Calculated properties

According to r2SCAN, NiP in P6_3/mmc has an atomic volume of 12 Å3/atom. Experimentally, NiP (Pbca) has a volume of 12.72 Å³/atom (diffraction).

According to r2SCAN, the (001) TaV3Ru6 surface in P2_1/m has a vacuum work function of 4.3 eV.

At the a search for surface states (r2SCAN) level, YAuO2 in R-3m shows a computed portion of the bandgap spanned by surface states of 0.02 eV, a computed in-gap extent of occupied surface states above the bulk VBM of 0.02 eV and a computed in-gap extent of unoccupied surface states below the bulk CBM of 0.00 eV.

According to LDA, the (112) TiAl2Ge surface in I-4m2 has a surface energy of 1.4 J m⁻².